Calculated properties

| formula | space group | expt. | theory | remark | result |
|---|---|---|---|---|---|
| SbSe2 | C2/m | - | r2SCAN+rVV10 | - | strongest IR peak position 37 cm-1; IR intensity of the strongest mode 572 km/mol per formula unit; volume-normalised total infrared band strength 14.00 km/mol per Å³; IR intensity ratio I_max/ΣI 50 %; ω_max(Γ) without LO-TO splitting 261 cm-1 |
| NaDyCu6O8 | Pm-3 | - | r2SCAN+U | with a line 87% as strong at 398 cm⁻¹ | strongest IR peak position 518 cm-1 |
| wolframite-type magnesium tungstate | #13 | highest zone-centre phonon 917 cm⁻¹ (Raman spectroscopy) | r2SCAN+rVV10 | - | strongest IR peak position 571 cm-1; IR intensity of the strongest mode 1253 km/mol per formula unit; volume-normalised total infrared band strength 86.61 km/mol per Å³; IR intensity ratio I_max/ΣI 22 %; ω_max(Γ) without LO-TO splitting 921 cm-1 |
| zirconium vanadate | #205 | highest zone-centre phonon 1023 cm⁻¹ (powder, 295 K, Raman) | DFT (r2SCAN) | - | strongest IR peak position 793 cm-1; IR intensity of the strongest mode 10961 km/mol per formula unit; volume-normalised total infrared band strength 114.50 km/mol per Å³; IR intensity ratio I_max/ΣI 54 %; ω_max(Γ) without LO-TO splitting 1046 cm-1 |
| Mn3O2F4 | P42/mnm | - | DFT (r2SCAN) | - | strongest IR peak position 352 cm-1; IR intensity of the strongest mode 829 km/mol per formula unit; volume-normalised total infrared band strength 33.52 km/mol per Å³; IR intensity ratio I_max/ΣI 24 %; ω_max(Γ) without LO-TO splitting 677 cm-1 |
| cadmium selenide | #154 | - | r2SCAN+D3 | with a line 99% as strong at 131 cm⁻¹ | strongest IR peak position 151 cm-1 |
| InGa2Te3 | #12 | - | DFT (r2SCAN) | - | strongest IR peak position 165 cm-1; IR intensity of the strongest mode 175 km/mol per formula unit; volume-normalised total infrared band strength 3.12 km/mol per Å³; IR intensity ratio I_max/ΣI 27 %; ω_max(Γ) without LO-TO splitting 265 cm-1 |
| PbSnO4 | #82 | - | DFT (r2SCAN) | - | strongest IR peak position 679 cm-1; IR intensity of the strongest mode 1496 km/mol per formula unit; volume-normalised total infrared band strength 29.00 km/mol per Å³; IR intensity ratio I_max/ΣI 41 %; ω_max(Γ) without LO-TO splitting 724 cm-1 |
| TeF4 | P212121 | - | r2SCAN+D3 | - | strongest IR peak position 163 cm-1; IR intensity of the strongest mode 214 km/mol per formula unit; volume-normalised total infrared band strength 24.03 km/mol per Å³; IR intensity ratio I_max/ΣI 12 %; ω_max(Γ) without LO-TO splitting 674 cm-1 |
| CuCd2GaS4 | #8 | - | DFT (r2SCAN) | with a line 91% as strong at 234 cm⁻¹ | strongest IR peak position 256 cm-1 |
| Ag2BeSnSe4 | #82 | - | r2SCAN+rVV10 | - | strongest IR peak position 468 cm-1; IR intensity of the strongest mode 897 km/mol per formula unit; volume-normalised total infrared band strength 9.87 km/mol per Å³; IR intensity ratio I_max/ΣI 47 %; ω_max(Γ) without LO-TO splitting 468 cm-1 |
| BaMn2O4 | #11 | - | r2SCAN+U | - | strongest IR peak position 461 cm-1; IR intensity of the strongest mode 2028 km/mol per formula unit; volume-normalised total infrared band strength 50.17 km/mol per Å³; IR intensity ratio I_max/ΣI 41 %; ω_max(Γ) without LO-TO splitting 635 cm-1 |